Compound; Space group; System; expt.; Functional; Remark; Result
MnTcO3; R32; -; -; HSE06; -; "maximum local magnetic moment 4.13 μ_B; magnetic polarization J 0.00 T; energy of the lowest non-ferromagnetic order relative to the ferromagnetic state -158 meV per magnetic atom"
LaCo; I41/amd; -; -; r2SCAN; -; "maximum spin polarization of the current over all directions 37 %; maximum altermagnetic spin splitting 0.63 eV; average altermagnetic spin splitting 0.079 eV; energy by which the lowest altermagnetic ordering is favored over its best non-AM competitor 14.2 meV per magnetic atom"
Rb2CuVO4; C2/c; -; -; r2SCAN; -; mean atomic volume 19.9 Å3/atom
HfPtIn; F-43m; -; -; r2SCAN; -; formation energy per atom -0.82 eV per atom
NiGa2ZrN4; Cm; -; -; r2SCAN; -; "theoretical density 6.18 g/cc; decomposition energy (negative if stable) 108 meV per atom; cohesive energy per atom 5.14 eV per atom; density of states at the Fermi energy 0.05 per eV per atom"
Ni6O5F2; R-3m; -; -; HSE06+D3; -; formation energy per atom -1.67 eV per atom
Be15Al4O21; P31m; -; -; G₀W₀@r²SCAN, before the exciton; -; calculated QP gap E_g (G₀W₀, no e–h interaction) 10.52 eV
TcAg2Zn; P-31m; -; -; r2SCAN; -; formation energy per atom -0.01 eV per atom
Co2GeAs; P-6m2; -; -; r2SCAN; the magnetic order is undecided; "maximum local magnetic moment 0.52 μ_B; magnetic polarization J 0.00 T; Fermi-level spin polarization magnitude 0.00 %; energy of the lowest non-ferromagnetic order relative to the ferromagnetic state -1 meV per magnetic atom"
Sb2SiS5; P21212; -; -; r²SCAN+rVV10; -; calculated energy gap 1.92 eV
Na15CaIn4O9F11; Pm; -; -; r2SCAN; -; mean atomic volume 12.3 Å3/atom
ScNb2Se; P4/nmm; -; -; r2SCAN; -; mean atomic volume 20.1 Å3/atom
MgRu2O5; C2/m; -; -; r2SCAN; -; "maximum local magnetic moment 0.91 μ_B; magnetic polarization J 0.00 T; Fermi-level spin polarization magnitude 8 %"
ScMoO2; P-1; -; -; r2SCAN; -; theoretical density 5.79 g/cc
Ta4Cr5B8; I4/m; NSP calculation; -; r2SCAN; -; "shear modulus μ 196 GPa; Young's modulus 482 GPa"
CrP; Pnma; -; volume 12.47 Å³/atom (diffraction); r2SCAN; -; mean atomic volume 13.9 Å3/atom
Rh4TcO8; R-3m; -; -; r2SCAN; -; "shear modulus μ 19 GPa; Young's modulus 54 GPa"
Sn3BN5; Pnma; -; -; r2SCAN; -; formation energy per atom -0.11 eV per atom
Sn5Ge4; P-3m1; -; -; r2SCAN; -; net spin moment 0.00 μB per atom
Zn3Mo2N4; P31m; -; -; r2SCAN; -; formation energy per atom -0.20 eV per atom
CuCr4VS8(02-21) slab; P3m1; -; -; r2SCAN; may be polar; surface energy γ 0.74 J m⁻²
CsSb; P212121; -; -; r²SCAN+rVV10; -; "shear modulus μ 5 GPa; Young's modulus 14 GPa"
FeSnO(BO3); Pnma; -; -; r²SCAN+U+rVV10; -; "theoretical density 4.82 g/cc; decomposition energy (negative if stable) 62 meV per atom"
YFe2GeC; Cmcm; -; -; r2SCAN; -; mean atomic volume 14.2 Å3/atom
CsMgMnBi2; I-4m2; -; -; r2SCAN; -; "maximum local magnetic moment 4.32 μ_B; magnetic polarization J 0.27 T; Fermi-level spin polarization magnitude 100 %; energy of the lowest non-ferromagnetic order relative to the ferromagnetic state 36 meV per magnetic atom"
MnVO3-I; -; -; -; r²SCAN+U; -; formation energy per atom -2.33 eV per atom
V2AgAl; P4/nmm; -; -; r2SCAN; -; mean atomic volume 15.1 Å3/atom
bridgmanite (MgSiO3); -; compare: structure; -; LDA against the same structure relaxed again; -; total energy in the local density approximation minus that of the lower structure in the attempt's report 109 meV per atom
ZnCO3·5H2O; P-1; -; -; HSE06; -; calculated lowest direct bandgap 6.35 eV
Ba2Sb2Te5; P21/c; -; -; r2SCAN; -; "shear modulus μ 12 GPa; Young's modulus 29 GPa"
Zr4MnSi; P4/mcc; (332) surface; -; r2SCAN; -; electron work function 3.82 eV
Bi2S5; P21; -; -; r²SCAN+rVV10; -; calculated lowest direct bandgap 1.70 eV